tetragonal CrSe (P4_2/mmc) by r2SCAN+rVV10 -> calculated band gap 0.77 eV
tetragonal Sr4CaO(O2)4 (I4/mmm) by HSE06 hybrid DFT -> calculated band gap 4.23 eV
trigonal SnSbBr (P3m1) by HSE06 hybrid DFT -> calculated band gap 1.50 eV
trigonal PbAs2O6 (P-31m) by DD-r2SCANH with spin-orbit coupling -> calculated band gap 4.65 eV
ScInBr6 (R3) by DD-RSH-CAM with spin-orbit coupling -> calculated band gap 4.94 eV
NaCl-type SiTe by r2SCAN+rVV10 -> calculated band gap 0.00 eV [measured: SiTe (amorphous): optical gap = 1.24 eV (mobility edge to mobility edge transition, pump-probe reflectivity)]
Cs2HgO (R3m) by HSE06 hybrid DFT -> calculated band gap 0.58 eV
monoclinic MgCrMoO4 (C2) by HSE06 hybrid DFT -> calculated band gap 2.65 eV
trigonal TiTa2C2 (P-3m1) by r2SCAN meta-GGA -> calculated band gap 0.00 eV
orthorhombic Ga2GeTe (Pmc2_1) by HSE06 hybrid DFT -> calculated band gap 0.91 eV
tetragonal KAg2PS4 (I-42m) by DD-r2SCANH with spin-orbit coupling -> calculated band gap 2.83 eV [measured: band gap = 2.92 eV (powder, optical absorption edge)]
BaTaNbO6 (Pmc21) by DD-r2SCANH with spin-orbit coupling -> calculated band gap 4.95 eV
Mg2Ga2Se5 (Imm2) by HSE06 hybrid DFT -> calculated band gap 1.56 eV
rhombohedral LiGeI3 (R-3) by HSE06 hybrid DFT -> calculated band gap 3.28 eV
orthorhombic RbF3 (Pnnm) by HSE06 hybrid DFT -> calculated band gap 4.40 eV
Ho2MgTiO6 (P21) by HSE06 hybrid DFT (remark: 4f levels left out) -> calculated band gap 3.74 eV
orthorhombic Y3C5 (Cmmm) by r2SCAN meta-GGA -> calculated band gap 0.00 eV
cubic IrSbTe (P2_13) by HSE06 hybrid DFT -> calculated band gap 1.23 eV
Cu2As3P (Pc) by r2SCAN meta-GGA -> calculated band gap 0.75 eV
orthorhombic Ca2SnS4 (Ama2) by DD-RSH-CAM with spin-orbit coupling -> calculated band gap 4.15 eV [measured: Ca2SnS4 (orthorhombic): band gap = 2.32 eV]
LaBN2 (Cmc21) by DD-r2SCANH with spin-orbit coupling -> calculated band gap 3.46 eV
Os2SnGe2 (Pbcn) by r2SCAN+rVV10 -> calculated band gap 0.25 eV
monoclinic Pb2(CO3)I2 (P2_1/c) by HSE06 hybrid DFT -> calculated band gap 2.93 eV
orthorhombic CuSbS2 (Pnma) by HSE06+D3 -> calculated band gap 1.71 eV [measured: optical gap = 1.4 eV (taken as an indirect edge, at an unstated temperature, by diffuse reflectance, on a powder)]